nickel titanium oxide Ni2TiO4 (space group Fd-3m), aluminum-on-titanium substitution, 25% Al; DFT-PBEsol; theoretical largest Eg near the Fermi energy 0.592 eV; theoretical ε(lowest unoccupied) − ε(highest occupied) 0.000 eV
MgZn4Te5 (space group R3m); RPBE; hole eff. mass (directional harmonic avg.) 0.250 mₑ
gallium aluminum nitride GaAl2N3 (space group P3m1), (11-20)-oriented surface, 6.2 Å film; DFT-PBEsol; E_vac − E_CBM 3.63 eV
zinc-blende GaAs (space group F-43m); RPBE; mean atomic volume 24.5 Å^3/atom; vs experimental value: volume = 22.59 Å³/atom (diffraction)
calcium magnesium iodide CaMg2I6 (space group C2/m), 2D slab, 1 layer; MACE-MPA-0+D3(BJ) (machine-learned potential); E_form -1.53 eV per atom
Ti-Mo compound TiMo (space group Cmmm), (100)-oriented surface, 9.5 Å film; DFT (LDA) (remark: doubtful: it includes the strain energy of another functional's geometry); surface energy γ 2.83 J m⁻²
Cu2Ti3TeP6O24 (space group R3); HSE06+D3(BJ); theoretical electronic band gap 2.12 eV
Ta2Nb2C3 (space group R3m), Mn substituting for Nb (3-fold site), 1 in 8; r²SCAN+rVV10; density of states within about 0.4 eV of the Fermi energy 0.325 states/eV per atom; spin polarisation near the Fermi level 10.19 %; total magnetic moment per cell 2.257 Bohr magnetons; maximum atom-resolved spin moment 3.030 Bohr magnetons
Ga3PSb2(100) (space group Imm2), 8.3 Å film; DFT-PBEsol; E_vac − E_CBM 4.05 eV
ZrSeS2, vanadium-on-zirconium substitution (next to 4 S and 4 Se) in a sheet, 1 in 8; DFT (r2SCAN) (remark: doubtful); valence band maximum below the vacuum level 5.90 eV
niobium carbide Nb2C (space group P-3m1), (10-10)-oriented surface, 8.1 Å film; DFT-PBEsol; density of states within about 0.2 eV of the Fermi energy 0.885 states/eV per atom
tantalum indium selenide TaInSe2 (space group P-6m2), (11-20)-oriented surface, 6.8 Å film; DFT-PBE; density of states within about 0.2 eV of the Fermi energy 0.438 states/eV per atom
ordered In0.5Ga0.5S0.75Se0.25 (space group Pm), lead-on-indium substitution (next to 1 Ga, 2 S and 1 Se), 1 in 8; HSEsol (remark: doubtful: the k-mesh, or the interpolation on it, may be too coarse); theoretical ε(lowest unoccupied) − ε(highest occupied) 0.000 eV; total magnetic moment per cell 0.000 Bohr magnetons; maximum atom-resolved spin moment 0.000 Bohr magnetons
wurtzite CuCl (space group P63mc), (10-10) surface, 6.6 Å film; DFT-PBE; surface energy γ 0.02 J m⁻²
ZnGePAs(11-20) (space group R3m), 8.0 Å film; DFT-PBEsol; valence band maximum below the vacuum level 4.96 eV
Zr2SSe2Te (space group Pm), sheet, 1 layer; vdW-DF-C09; work function Φ 4.99 eV
PdSeS(001) (space group P21/c), 11.3 Å film; PW91; theoretical electronic band gap 0.00 eV; vs experimental value: bulk PdSeS (alloy, Pbca): band gap = 0.65 eV
Ba2PCl (space group R-3m), neutral P-on-Cl antisite, 28-atom cell, from the pure elements; MS2 (remark: doubtful: it includes the strain energy of another functional's geometry); formation enthalpy 4.33 eV
tantalum silicide Ta5Si3 (space group Fmmm), neutral tantalum-site vacancy (4-fold site), 32-atom cell; DFT-PBEsol; density of states within about 0.4 eV of the Fermi energy 0.359 states/eV per atom
BaSrTi2O6 (space group R3m); HSEsol; theoretical largest Eg near the Fermi energy 3.575 eV; theoretical ε(lowest unoccupied) − ε(highest occupied) 3.575 eV; vs experimental value: Ba0.5Sr0.5TiO3 (alloy, Pm-3m): optical gap = 3.05 eV (film, spin-coated at 5500 rpm on Si, annealed at 850 C, Tauc plot from reflectance)
Au(110) (space group Im-3m), 6.9 Å film; optB88-vdW; density of states within about 0.2 eV of the Fermi energy 0.300 states/eV per atom
ordered InP0.6As0.4(11-20) (space group R3m), 8.6 Å film; DFT (r2SCAN) (remark: doubtful: it includes the strain energy of another functional's geometry); surface energy γ 0.63 J m⁻²
Zr2InC MAX phase, zinc-on-indium substitution, 12.5% Zn; DFT-PBEsol; density of states within about 0.4 eV of the Fermi energy 0.403 states/eV per atom
Al2AsBi(11-20) (space group P3m1), 4.2 Å film; MACE-MPA-0 (machine-learned potential); surface energy γ 0.36 J m⁻²
Hf4N3 (space group R3m); DFT (r2SCAN) (remark: doubtful); density of states within about 0.4 eV of the Fermi energy 0.399 states/eV per atom
wurtzite GaP (space group P63mc); DFT-PBEsol; arithmetic mean of the Voigt and Reuss shear moduli 52.40 GPa; Young's modulus (Voigt–Reuss–Hill average) 130.3 GPa; elastic constant C11 161.3 GPa; elastic constant C12 53.76 GPa; elastic constant C13 36.02 GPa; elastic constant C33 188.6 GPa; vs experimental value: GaP (F-43m): Young's modulus = 142 GPa; GaP (zincblende, F-43m): shear modulus = 58 GPa (isotropic polycrystal average)
Co-Ir compound CoIr (space group P4/mmm); DFT-PBE (remark: doubtful); mean atomic volume 12.6 Å^3/atom
iron cobalt boride FeCoB (space group Fmmm); DFT-PBEsol; lattice parameter a 4.132 angstrom; lattice constant b 6.942 angstrom; length of lattice vector c 7.124 angstrom; theoretical density 8.164 g/cc; mean nearest-neighbour (NN) spacing 2.105 angstrom; average distance d_avg from Fe to the 15 nearest atoms 2.445 angstrom
lanthanum scandium indium oxide La2ScInO6 (space group P21/c), (010)-oriented surface, 11.7 Å film; r²SCAN+rVV10 (remark: doubtful: it includes the strain energy of another functional's geometry); surface energy γ 1.41 J m⁻²
ordered Sn0.5Si0.5O2 (space group Cmmm), bismuth-on-tin substitution, 1 in 4; PET-OMat-S+D3(BJ) (machine-learned potential); substitution energy 3.38 eV
VNiSi (space group F-43m); DFT-PBE; net magnetic moment μ 0.31 μB per atom
ordered Cd0.8Hg0.2Te(100) (space group I-4), 20.5 Å film; PBE0@PBE; valence band maximum below the vacuum level 5.93 eV